Simulation summary

formula & space group & system & theory & remark & highest zone-center phonon frequency [cm-1] & experiment \\
\hline
Mn2Bi & No. 129 & - & PBEsol & not the ground state; without LO-TO splitting & 229 & - \\
PbVO2H & No. 123 & - & HSE06 & not the ground state; without LO-TO splitting & 1282 & - \\
SnSbSe3 & No. 148 & - & SevenNet-0+D3(BJ) (machine-learned potential) & doubtful: it relaxed to a cell whose proportions differ from the given one's by over 8%; without LO-TO splitting & 172 & - \\
BaIn2O2 & No. 141 & - & HSE06 & without LO-TO splitting & 414 & - \\
MoNi3 & No. 47 & with the lattice vectors of MoPt3 & r2SCAN & without LO-TO splitting & 148 & - \\
NiCu4 & I4/m & +2.4% biaxial strain in the (001) plane, other dimensions held & EAM (force field) & without LO-TO splitting & 218 & - \\
Pb3SnS4 & No. 38 & +1.6% (001) biaxial strain & rVV10 & without LO-TO splitting & 238 & - \\
Pt3O8 & R-3 & - & SevenNet-l3i5 (machine-learned potential) & without LO-TO splitting & 645 & - \\
SrAg2PbCl6 & No. 148 & at a pressure of 1.5 GPa & r2SCAN & without LO-TO splitting & 240 & - \\
FrRb2Ag3P2 & No. 166 & - & PBEsol & without LO-TO splitting & 311 & - \\
Zr2CrMn2Fe & No. 12 & - & PBEsol & doubtful; without LO-TO splitting & 334 & - \\
CdSc2ZrO & P4/mmm & - & MACE-MPA-0 (machine-learned potential) & without LO-TO splitting & 395 & - \\
Lu2CN2O2 & No. 194 & - & PET-MAD-S 1.6 (machine-learned potential) & without LO-TO splitting & 2141 & - \\
RhHf & Pm-3m & - & HSE06 & without LO-TO splitting & 136 & - \\
AuAsTe4 & C2/m & at 1.5 GPa & PBEsol & without LO-TO splitting & 164 & - \\
GaAlB3N5 & No. 160 & at a pressure of 10 GPa & HSE06 & without LO-TO splitting & 1292 & - \\
CuGa3As2Se2 & No. 115 & - & r2SCAN & without LO-TO splitting & 277 & - \\
CIN & R3m & at 4 GPa & r2SCAN+D3(BJ) & without LO-TO splitting & 2225 & CIN (R3m) at ambient pressure: highest zone-centre phonon 2172 cm⁻¹ (78 K, Raman) \\
Pb4SnS4Se & No. 166 & +2% (0001) biaxial strain & PET-MAD-S 1.6 (machine-learned potential) & without LO-TO splitting & 244 & - \\
L10 NbIr & - & (110) in-plane biaxial strain of +1.6%, no out-of-plane cell relaxation & HSE06 & without LO-TO splitting & 190 & - \\
CoPdGe4 & No. 166 & -3% (0001) biaxial strain & r2SCAN & without LO-TO splitting & 250 & - \\
TiSe & No. 194 & +0.5% uniaxial strain parallel to [0001] & PBEsol+D3(BJ) & without LO-TO splitting & 290 & - \\
VNb2 & I4/mmm & on the lattice of VMo2 & PBEsol & without LO-TO splitting & 245 & - \\
CH4 & I-43m & at 1 GPa & r2SCAN+D3(BJ) & without LO-TO splitting & 3168 & - \\